MnTi<sub>3</sub> in Immm (at 6 GPa) was studied in PET-OMAD-S (machine-learned potential), where its cell volume per atom equals 14.0 Å³/atom. Within PET-OMat-S (machine-learned potential), ordered Mg<sub>0.5</sub>Zn<sub>0.5</sub>Te in R3m is found to have a cell volume per atom of 32.0 Å³/atom. Within DFT-PBEsol, CuAgSb in F-43m is found to have a cell volume per atom of 19.9 Å³/atom. Experimentally, unstrained Bi2SrO6 (P-31m) has a volume of 15.77 Å³/atom (diffraction). Within PET-MAD-S 1.6 (machine-learned potential), Bi<sub>2</sub>SrO<sub>6</sub> in P-31m (+1.5% biaxial strain in the (10-10) plane) is found to have a cell volume per atom of 16.3 Å³/atom. In the lab, HfNBr (Pmmn) shows a volume of 21.12 Å³/atom (diffraction). Within rev-vdW-DF2, alpha-hafnium nitride bromide is found to have a cell volume per atom of 21.3 Å³/atom. SnPb<sub>3</sub>STe<sub>3</sub> in R3m (+2% uniaxial strain along [0001]) was studied in DFT (LDA), where its cell volume per atom equals 29.9 Å³/atom. Within DFT-PBEsol, ordered In<sub>0.25</sub>Al<sub>0.75</sub>P in Cm is found to have a cell volume per atom of 21.6 Å³/atom. Within DFT-r2SCAN, Sn<sub>2</sub>ZnO<sub>5</sub> in Cmcm is found to have a cell volume per atom of 13.1 Å³/atom.